DFT results

| crystal | symmetry | system | observed | theory | remark | result |
|---|---|---|---|---|---|---|
| TiMo₂ReS₈ | No. 44 | +1% uniaxial strain along [100] | - | PBE+D3(BJ) | - | density of states within about 0.4 eV of the Fermi level 0.185 states/eV per atom; energy relative to the unstrained cell 0.977 meV/atom; uniaxial stress, positive in tension 1.978 GPa |
| Ca4PSbO | I4mm | -0.8% biaxial strain in the (001) plane | - | r2SCAN+rVV10 | - | calculated smallest direct gap 1.584 eV |
| In₂AlAs₃ | No. 156 | -3% uniaxial strain along [1-100], other dimensions held | - | GW (G0W0 from PBE) | - | calculated smallest direct gap 0.834 eV |
| 1T-HfSe₂ | No. 164 | - | smallest direct gap = 2.02 eV (1T, reflectivity) | DFT-LDA | doubtful: the gap is so narrow that the bands may be crossed or inverted | calculated smallest direct gap 1.193 eV |
| Sr₃Hf₂SnO₉ | No. 123 | - | - | SCAN | doubtful: it includes the strain energy of another functional's geometry | energy of formation -3.32 eV/atom |
| InGaAl₂Sb₄ | No. 8 | - | - | DFT-LDA | - | calculated band gap 0.47 eV |
| MoW₃Se₆Te₂ | - | freestanding sheet | - | GGA-PBEsol | doubtful | electron affinity 3.46 eV |
| Rb₂PbGeO₄ | No. 5 | - | - | SevenNet-0+D3(BJ) (machine-learned potential) | without LO-TO splitting | top optical phonon 648 cm-1 |
| BiNbC2 | P63mc | at 0.5 GPa | - | r2SCAN+D3(BJ)-ATM | - | hole mass (harmonic mean over directions) 0.430 m_e |
| LuBiAl₂O₆ | No. 123 | at 5 GPa | - | MACE-MPA-0+D3(BJ) (machine-learned potential) | without LO-TO splitting | top optical phonon 820 cm-1 |
| Co4HfNbSi4 | Cmmm | - | - | GGA-PBEsol | - | density of states within about 0.2 eV of the Fermi level 0.503 states/eV per atom |
| Al3FeCo2Ni2 | I4mm | - | - | MACE-MPA-0 (machine-learned potential) | - | volume 11.9 Å³/atom |
| Mg₁₇Gd₆Sn₆C | No. 225 | - | - | PBE+U | - | net moment 0.00 μB/atom |
| MgZn₂O₃ | No. 156 | +1.5% biaxial strain in the (0001) plane | - | rigid-ion Morse (force field) | - | volume 11.8 Å³/atom |
| Mg₂SnSiN₄ | No. 82 | +1.5% biaxial strain in the (100) plane | - | HSE06@PBE | - | calculated smallest direct gap 3.337 eV |
| LaAlSe₃ | No. 194 | - | - | GGA-PBEsol | - | energy of formation -1.27 eV/atom |